Calculated properties

## Y6GaAlN8 (P3m1)
HSE06@PBE results
calculated smallest valence-to-conduction band gap at the same k-point: 2.143 eV

## pyrite-type PdS2 (Pa-3)
PBE results
mass per unit volume: 5.361 g/cc
mean nearest-neighbor separation: 2.213 Å
lattice parameter along the a axis: 5.956 Å
mean bond length between the S site and its 4 nearest neighbours: 2.410 Å
lab value: PdS2 (Pbca): density = 4.75 g/cm³

## CaSrSi (Pnma, #62), -1% biaxial strain in the (001) plane
r²SCAN results
conduction-band effective mass: 0.23 m_e

## Nb$_2$ZnSe$_6$ (P4$_2$/mnm, #136)
HSE03 results
calculated E$_{gap}$: 0.00 eV

## Fe$_2$Cr$_2$C (P4/mmm, #123)
rev-vdW-DF2 results
remark: doubtful
calculated E$_{gap}$: 0.00 eV

## zinc-blende InP (F-43m), +1.2% shear strain between [110] and [001]
PET-MAD-S 1.6 (machine-learned potential) results
strain energy: 0.493 meV per atom
τ: 0.505 GPa

## ordered Nb$_{0.75}$Ta$_{0.25}$O$_2$ (C222, #21), at 8 GPa
LAK results
remark: doubtful: the average over energy may be far from the value at the Fermi level itself, and can even change the other way
mean density of states in a window of roughly ±0.4 eV centred on E$_F$: 0.151 states/eV per atom

## ordered Mg$_{0.75}$Zn$_{0.25}$F$_2$ (Pmmm, #47)
PBEsol results
remark: without LO-TO splitting
maximum zone-center phonon frequency (no LO-TO splitting): 515 cm-1

## NbTa$_5$C$_3$ (Cm, #8)
r²SCAN results
enthalpy of formation: -0.71 eV atom⁻¹

## CoVHf$_2$ (P4/mmm, #123)
MACE-MPA-0 (machine-learned potential) results
remark: without LO-TO splitting
maximum zone-center phonon frequency (no LO-TO splitting): 200 cm-1

## Sc2InGaO6 (R3), +4.5% shear strain between [0001] and [11-20]
PBEsol results
conduction-band effective mass: 0.46 m_e

## LiAgF4 (P21/c), +3% uniaxial strain along [100]
r²SCAN results
remark: doubtful
hole effective mass (harmonic mean over directions): 4.779 m_e

## CuGaS2 (P63/mmc)
LDA results
average volume per atom: 18.6 Å^3/atom
lab value: CuGaS2 (I-42d): volume = 18.72 Å³/atom (diffraction)

## gray tin (elemental tin)
PBE results
remark: without LO-TO splitting
maximum zone-center phonon frequency (no LO-TO splitting): 175 cm-1
lab value: Sn (alpha-Sn, diamond structure, Fd-3m): highest zone-centre phonon = 197 cm⁻¹ (film, Raman spectroscopy)

## Co6Fe6TmC6 (R-3m)
PBE results
average volume per atom: 9.5 Å^3/atom

## AgYSeTe (R3m, #160)
PET-OMat-S+D3(BJ) (machine-learned potential) results
remark: without LO-TO splitting
maximum zone-center phonon frequency (no LO-TO splitting): 169 cm-1

## Sn2GeSi (C2/m)
PBE results
average volume per atom: 28.6 Å^3/atom

## AuNaBr$_2$ (R$\bar{3}$m, #166), at 2 GPa
r²SCAN results
conduction-band effective mass: 0.27 m_e

## BaAl4 (I4/mmm), +1.5% uniaxial strain along [001], other dimensions held
r²SCAN results
calculated E$_{gap}$: 0.00 eV

## WSiC$_2$ (P3m1, #156)
PBEsol results
lattice parameter along the a axis: 3.092 Å
unit-cell parameter c: 11.09 Å
mass per unit volume: 8.533 g/cc
mean nearest-neighbor separation: 1.935 Å
shortest W nearest-neighbour distance: 2.004 Å
first-shell W bond distance (max.): 2.099 Å

## ordered In$_{0.5}$Ga$_{0.5}$Se (I222, #23)
PBEsol results
remark: doubtful: it includes the strain energy of another functional's geometry
enthalpy of formation: -0.39 eV atom⁻¹

## SnGe$_{10}$Si (Pm, #6), +1.5% shear strain between [001] and [010]
r²SCAN results
strain energy: 0.770 meV per atom
τ: 0.696 GPa

## HfZrPb$_2$O$_6$ (P4mm, #99)
HSE06 results
calculated smallest valence-to-conduction band gap at the same k-point: 3.728 eV

## SnTiPb$_2$O$_6$ (P4mm, #99), +3.6% biaxial strain in the (110) plane, other dimensions held
PBEsol results
conduction-band effective mass: 0.47 m_e

## WNb2ReS8 (Pmm2)
GFN1-xTB (tight binding) results
remark: doubtful: it relaxed to a cell whose proportions differ from the given one's by over 8%; without LO-TO splitting
maximum zone-center phonon frequency (no LO-TO splitting): 409 cm-1

## Al$_3$Nb$_4$C$_6$ (P6$_3$/mmc, #194)
PBEsol results
average volume per atom: 11.1 Å^3/atom

## Mg$_2$SO$_4$ (P2/c, #13)
SevenNet-l3i5 (machine-learned potential) results
remark: without LO-TO splitting
maximum zone-center phonon frequency (no LO-TO splitting): 1109 cm-1

## Zn$_3$HgCdSe$_5$ (Imm2, #44)
r²SCAN results
remark: doubtful: it includes the strain energy of another functional's geometry
enthalpy of formation: -0.69 eV atom⁻¹

## TiSi$_3$Ge$_4$ (P$\bar{4}$3m, #215)
LDA results
enthalpy of formation: 0.25 eV atom⁻¹

## alpha-stannous selenide
rev-vdW-DF2 results
remark: without LO-TO splitting
maximum zone-center phonon frequency (no LO-TO splitting): 179 cm-1

## pyrite-type iron ditelluride
PBE results
remark: without LO-TO splitting
maximum zone-center phonon frequency (no LO-TO splitting): 240 cm-1

## Pb2TiZrO6 (P4/mcc)
SevenNet-l3i5 (machine-learned potential) results
lowest zone-center optical phonon frequency (negative if imaginary): -292.9 cm-1